Simulation summary

monoclinic ordered Ge₀.₄Si₀.₆O₂ (C2), substitutional indium on the germanium site (In_Ge), 1 of 4 replaced by PBE -> a-axis lattice constant 10.67 Å, length of lattice vector b 10.55 Å, unit-cell parameter c 7.840 Å, average distance from the dopant site to its 4 nearest neighbors 2.047 Å, lattice volume change on a per-atom basis 3.369 %
HfTiO4 (P21/m), (010) surface, 7.7 Å film by PBE -> E_vac − E_VBM 7.42 eV
monoclinic In₃Ga₃S₂Se₄ (Cm) by PBE+D3 -> hole eff. mass (directional harmonic avg.) 0.206 mₑ
monoclinic Hf₂Ta₃NbC₆ (Pm), substitutional fluorine on the carbon site (F_C) (site 2 of 6), 1 of 12 replaced by r2SCAN -> DOS near E_F (about ±0.4 eV) 0.271 states/eV per atom
InAlP2 (P-4m2), (100) surface, 18.0 Å film by r2SCAN -> E_vac − E_VBM 5.54 eV
rhombohedral K₂B₂ZrO₆ (R3̄m) by PBE -> CBM effective mass 1.08 mₑ
SnReS3Se (P3m1) by PBE+D3(BJ) -> DOS near E_F (about ±0.4 eV) 0.453 states/eV per atom
Tl3SbS3 (R3m) by r2SCAN+rVV10 -> calculated widest gap in the density of states around E_F 1.744 eV, calculated gap between the highest occupied and lowest unoccupied levels 1.744 eV; vs measured: band gap 1.8 eV
(010)-oriented monoclinic Ag₂CuSn surface (P2₁/m), 9.1 Å thin film by RPBE -> DOS near E_F (about ±0.2 eV) 0.261 states/eV per atom
(100)-oriented orthorhombic AuCu surface (Pmmn), 8.4 Å thin film by MS2 -> calculated VBM–CBM gap 0.00 eV
(100)-oriented orthorhombic Si₂CN₄ surface (Aea2), 13.8 Å thin film by HSE06@PBE -> E_vac − E_VBM 7.48 eV
Ga10SbP7As2 (Pm) by revPBE (remark: doubtful: it includes the strain energy of another functional's geometry) -> heat of formation -0.32 eV atom⁻¹
(112̄0)-oriented trigonal SrCaCu₂Sb₂ surface (P3̄m1), 6.8 Å thin film by PBE -> surface energy σ 0.81 J/m2
monoclinic In₄TeSeS₂ (Cm), free-standing 2D crystal, 2L by LDA (remark: doubtful) -> electron affinity (EA) 4.54 eV
(001)-oriented monoclinic ordered Zr₀.₅Hf₀.₅O₂ surface (P2/c), 5.3 Å thin film by HSE06@PBE -> electron affinity (EA) 1.58 eV
Ge2SSe (Pmn21) by rev-vdW-DF2 -> calculated widest gap in the density of states around E_F 0.871 eV, calculated gap between the highest occupied and lowest unoccupied levels 0.871 eV; vs measured: Ge2SSe (alloy, Pnma): band gap 1.28 eV (optical absorption)
rhombohedral Ge₃SiC (R3m), substitutional aluminum on the silicon site (Al_Si) (site 1 of 2), 1 of 8 replaced by HSE06 (remark: doubtful) -> total magnetization of the cell 0.492 μ_B, maximum spin magnetic moment on a single atom 0.046 μ_B
sulvanite-type Cu3TaS4 (P-43m) by PET-OMat-S (machine-learned potential) -> heat of formation -0.63 eV atom⁻¹
trigonal NbSiC₂ (P3m1), substitutional antimony on the niobium site (Sb_Nb) (site 1 of 2), 1 of 8 replaced by PBEsol -> DOS near E_F (about ±0.4 eV) 0.364 states/eV per atom
(100)-oriented orthorhombic Au₃Bi surface (Pmmn), 4.6 Å thin film by PBEsol -> surface energy σ 0.90 J/m2
orthorhombic MgAu₂SiS₄ (Pmn2₁), free-standing 2D crystal, 1L by LDA -> electron affinity (EA) 3.70 eV
(112̄0)-oriented hexagonal Na₃I₂Br surface (P6̄m2), 8.6 Å thin film by PBE+D3(BJ) -> E_vac − E_VBM 5.95 eV
(110)-oriented c-boron nitride surface, 3.8 Å thin film by HSE06@PBE -> electron affinity (EA) 5.26 eV; vs measured: BN (cubic, F-43m): electron affinity -0.3 eV
orthorhombic Ca₂Cu₆P₅ (Fmmm) by r2SCAN -> a-axis lattice constant 5.646 Å, length of lattice vector b 5.650 Å, unit-cell parameter c 24.43 Å
tetragonal ordered Hf₀.₂₅Zr₀.₇₅O₂ (P4̄2m), neutral copper at an interstitial site (Cuᵢ), 24-atom supercell, elemental reference states by PBEsol -> formation energy 5.36 eV
(100)-oriented tetragonal aluminum tantalate surface (I4̄m2), 5.7 Å thin film by MACE-MPA-0 (machine-learned potential) -> surface energy σ 0.98 J/m2
monoclinic NbMo₂ReS₈ (Pm) by rev-vdW-DF2 -> hole eff. mass (directional harmonic avg.) 0.804 mₑ
monoclinic ScGa₂AlN₄ (P2/m) by PBEsol -> K_0 230 GPa
(110)-oriented tetragonal Fe₂CoPd surface (P4/mmm), 5.8 Å thin film by PBE (remark: doubtful) -> degree of spin polarisation around E_F -65.39 %
rhombohedral InGaSSe (R3m) by rSCAN (remark: doubtful: it includes the strain energy of another functional's geometry) -> heat of formation -0.65 eV atom⁻¹
(100)-oriented tetragonal IrCo₂Pt surface (I4̄m2), 3.7 Å thin film by SevenNet-l3i5 (machine-learned potential) -> surface energy σ 1.65 J/m2
rhombohedral InGaSe₃ (R3c) by PBE -> DOS near E_F (about ±0.4 eV) 0.055 states/eV per atom